rhombohedral Bi$_2$Te$_3$ [R-3m], sheet, number of layers: 1 by HSE06 hybrid DFT => calculated electronic band gap 1.4 eV; vs observed: Bi2Te3 (R-3m): band gap = 0.1 eV (film, 2 layers, Scanning tunnelling spectroscopy)
AlAs$_4$In$_4$N$_2$Sc [P3m1] by DFT (PBEsol) => heat of formation -0.2 eV/atom
BN [P-6m2], sheet, 1 layer by HSE06 hybrid DFT => calculated direct gap E$_g$,dir 6.102 eV; vs observed: BN (hexagonal (layered), P63/mmc): smallest direct gap = 6.42 eV (film, 300 K, photocurrent excitation spectroscopy)
O$_2$Ru [I4$_1$/amd], antimony substitutional on ruthenium, 10% Sb substitution by DFT (PBEsol) => electronic DOS in a window of about ±0.4 eV centered on the Fermi energy 0.614 states/eV per atom